SnSi3 (P-4m2) | GW (G0W0 from PBE) | calculated band gap: 0.64 eV
rock-salt LaP, (001)-plane biaxial strain: -2.4% | PBE0 | calculated band gap: 0.00 eV
Ga3P2Sb (P3m1), -2% biaxial strain in the (0001) plane | rSCAN | calculated band gap: 0.15 eV [experiment: Ga3P2Sb (alloy, F-43m): band gap = 1.65 eV (film)]
Mn2Ir4HgGe (R-3m), same cell size and shape as Mn2Co4HgGe | DFT (LDA) | calculated band gap: 0.00 eV
Hf2Zr2S3Se5 (P3m1), +2% biaxial strain in the (0001) plane | DFT (LDA) | calculated band gap: 0.26 eV
InAlAs2 (F-43m) | HSE06@PBE | calculated band gap: 1.36 eV
In5NP3As (Imm2) | DFT-PBEsol | calculated band gap: 0.00 eV
Sc2InN3 (I4/mmm) | HSEsol | calculated band gap: 1.55 eV
YLuSi2O7 (C2) | PBE0@PBE | calculated band gap: 7.60 eV
Co3Pd2 (C2/m) | LDA (VWN) | calculated band gap: 0.00 eV
NiAs-type CrTe | MS2 | calculated band gap: 0.00 eV [experiment: band gap = 0 eV (B8_1 (NiAs type), metallic, no gap)]
InGa3O6 (Cm) | HSEsol | calculated band gap: 2.91 eV [experiment: (In0.25Ga0.75)2O3 (alloy): band gap = 4.55 eV (film)]